{"formula": "ScRhCuAl", "sg": "F-43m, #216", "xc": "PBEsol", "average volume per atom [A^3/atom]": 14.6}
{"formula": "Sc6As4TeS", "sg": "C2/m, #12", "xc": "PET-MAD-S 1.6 (machine-learned potential)", "average volume per atom [A^3/atom]": 20.8}
{"formula": "Cd2HgS2Se", "sg": "Cmc21, #36", "xc": "MACE-MPA-0 (machine-learned potential)", "average volume per atom [A^3/atom]": 27.8}
{"formula": "magnesium azide (MgN6)", "sg": "Fddd, #70", "xc": "PET-OMAD-S (machine-learned potential)", "remark": "doubtful: it relaxed to a cell whose proportions differ from the given one's by over 8%", "average volume per atom [A^3/atom]": 17.8}
{"formula": "Cr2MoVN4", "sg": "P-6m2, #187", "xc": "MACE-MPA-0 (machine-learned potential)", "average volume per atom [A^3/atom]": 8.9}
{"formula": "Ba3Sr3TiO8", "sg": "C2/m, #12", "xc": "SevenNet-l3i5+D3(BJ) (machine-learned potential)", "average volume per atom [A^3/atom]": 18.7}
{"formula": "Au5Zn2", "sg": "C2/c, #15", "xc": "r2SCAN", "average volume per atom [A^3/atom]": 16.6}
{"formula": "Ti5Mn3In", "sg": "Imm2, #44", "xc": "PBEsol", "average volume per atom [A^3/atom]": 14.5}
{"formula": "MgSn4Te5", "sg": "I4/m, #87", "xc": "SOGGA", "average volume per atom [A^3/atom]": 29.6}
{"formula": "wurtzite gallium(III) phosphide", "xc": "BEEF-vdW", "average volume per atom [A^3/atom]": 21.0, "observed": "GaP (F-43m): volume = 20.24 Å³/atom (diffraction)"}
{"formula": "2H-gold", "xc": "PET-OMat-S (machine-learned potential)", "average volume per atom [A^3/atom]": 18.0, "observed": "volume = 17.77 Å³/atom (diffraction)"}
{"formula": "La2ZnGa2", "sg": "C2/m, #12", "xc": "r2SCAN", "average volume per atom [A^3/atom]": 24.6}
{"formula": "MgLi2SiSeS3", "sg": "Cm, #8", "xc": "HSE06", "average volume per atom [A^3/atom]": 20.7}
{"formula": "Fe10CoPd", "sg": "C2/m, #12", "xc": "HSE06", "average volume per atom [A^3/atom]": 12.6}
{"formula": "PtAg2Cu3", "sg": "R3m", "xc": "PET-OMat-S (machine-learned potential)", "average volume per atom [A^3/atom]": 14.6}
{"formula": "Cu2PtNiAl4", "sg": "P4/mmm, #123", "xc": "r2SCAN", "average volume per atom [A^3/atom]": 13.0}
{"formula": "NaPSe3", "sg": "C2/m", "xc": "r2SCAN", "average volume per atom [A^3/atom]": 26.8}
{"formula": "ordered Ta1.5Nb1.5Pt", "sg": "R32, #155", "xc": "MACE-MPA-0 (machine-learned potential)", "average volume per atom [A^3/atom]": 17.3}
{"formula": "ZrFeH", "sg": "Pmma", "xc": "SOGGA11", "average volume per atom [A^3/atom]": 11.8}
{"formula": "Sc2LiAl2", "sg": "P4/mbm", "xc": "PET-OMAD-S (machine-learned potential)", "average volume per atom [A^3/atom]": 19.8}
{"formula": "Sr4SnPbS6", "sg": "C2, #5", "xc": "r2SCAN", "average volume per atom [A^3/atom]": 27.1}
{"formula": "MgScIrNi", "sg": "F-43m, #216", "xc": "r²SCAN+rVV10", "average volume per atom [A^3/atom]": 15.1}
{"formula": "TbAgTe2", "sg": "P-421m, #113", "xc": "MACE-MPA-0 (machine-learned potential)", "remark": "not the ground state", "average volume per atom [A^3/atom]": 30.0}
{"formula": "Be2Ge2PSb2As", "sg": "P1, #1", "xc": "r2SCAN", "average volume per atom [A^3/atom]": 21.8}